Simulation summary

tetragonal FePd3 (I4/mmm) was studied in HSE06, where its magnetic moment equals 1.05 μB per atom. When FePd3 (Cu3Au type, Pm-3m) is measured, the saturation moment per atom is 1.09 μB (0 K, ordered state). Within r2SCAN, hexagonal SrHgSn (P63mc) is found to have an electronic density of states near the Fermi level (within about 0.2 eV) of 0.133 states/eV per atom. SrAl4O7 (C2/c) (+2% biaxial strain in the (001) plane, other dimensions held) was studied in HSE06, where its calculated bandgap energy equals 5.23 eV. Measurements on SrAl4O7 (C2/c) find an optical gap of 5.11 eV (powder, doped with 15% Dy3+, combustion synthesis, UV absorption). Pb2Cl5F (I4mm) was studied in HISS, where its electron effective mass equals 0.38 mₑ. Within SCAN+rVV10, LaIr2B2N (I4/mmm) (+1.6% uniaxial strain along [001], other dimensions held) is found to have an electronic density of states near the Fermi level (within about 0.2 eV) of 0.185 states/eV per atom, a ΔE vs. the undeformed cell of 3.908 meV/atom and a σ_uniaxial (tensile > 0) of 6.231 GPa. Within AM05, ScGaB2N4 (Cmmm) is found to have an electronic density of states near the Fermi level (within about 0.2 eV) of 0.167 states/eV per atom. tetragonal BaMgZnGa2 (I-4m2) (uniaxially strained by +1% along [110]) was studied in r2SCAN, where its electronic density of states near the Fermi level (within about 0.2 eV) equals 0.417 states/eV per atom, its ΔE vs. the undeformed cell equals 0.539 meV/atom and its σ_uniaxial (tensile > 0) equals 0.688 GPa. Within HSE06, tetragonal CdAgCu (I4mm) (remark: doubtful) is found to have a mean Fermi velocity ⟨vF⟩ of 13.63 10⁵ m/s. rutile GeO2 (P42/mnm) was studied in vdW-DF-C09, where its lowest zone-centre optic mode frequency (negative when imaginary) equals 89.39 cm^-1. trigonal Sc3MoSn2N2 (P3m1) was studied in r2SCAN, where its formation energy equals -1.10 eV/atom. CsCl-type RhIn (-2% biaxial strain parallel to (001)) was studied in r2SCAN, where its calculated bandgap energy equals 0.00 eV. orthorhombic CN (Pnnm) (-4.5% biaxial strain parallel to (010)) was studied in mBEEF, where its cell volume per atom equals 5.8 Å³/atom. orthorhombic Mg2CdSe2Te (Cmc21) (uniaxially strained by -3% along [100]) was studied in r2SCAN, where its lowest zone-centre optic mode frequency (negative when imaginary) equals 40.30 cm^-1, its ε∞ (isotropic average) equals 5.173 and its static refractive index n(0) averaged over directions equals 2.274. Within r2SCAN, orthorhombic ordered Ba0.25Sr0.75O2 (Immm) (remark: doubtful: the cell and its end members may not have kept one structure) is found to have a ΔH_mix relative to BaO2 (I4/mmm) and SrO2 (I4/mmm) of 17.55 meV/atom. Within HSE06, rhombohedral ScCuSe2 (R-3m) is found to have a lowest zone-centre optic mode frequency (negative when imaginary) of 64.76 cm^-1. hexagonal IrRhZn4Si2 (P-6m2) was studied in PBEsol, where its length of lattice vector a equals 4.030 Å, its c-axis length equals 8.182 Å, its theoretical density equals 8.843 g/cm3 and its mean distance to the closest neighbouring atom equals 2.471 Å. Within LDA, rhombohedral KInS2 (R-3m) is found to have a calculated bandgap energy of 2.00 eV. monoclinic Rb2TeBrCl5 (Cm) was studied in rev-vdW-DF2, where its calculated bandgap energy equals 2.40 eV. tetragonal ordered Ba0.5Ca1.5La (P4/mmm) was studied in optB88-vdW, where its cell volume per atom equals 40.4 Å³/atom. Within PBEsol+D3, cubic CsCdCl3 (+3% biaxial strain parallel to (001)) is found to have a calculated bandgap energy of 1.54 eV. In the lab, unstrained CsCdCl3 (P63/mmc) shows an optical gap of 4.75 eV (optical absorption). monoclinic Rb2PdAsP (P21/m) was studied in PBEsol, where its cell volume per atom equals 28.9 Å³/atom. tetragonal Mg2ZrCu (P4/mmm) was studied in mBEEF, where its formation energy equals -0.04 eV/atom. NaHO (Cmc21) was studied in SOGGA11-X, where its calculated min. direct gap equals 7.605 eV. Within r²SCAN+SOC, orthorhombic SrZn2GeSi (Fmm2) is found to have an electronic density of states near the Fermi level (within about 0.4 eV) of 0.174 states/eV per atom.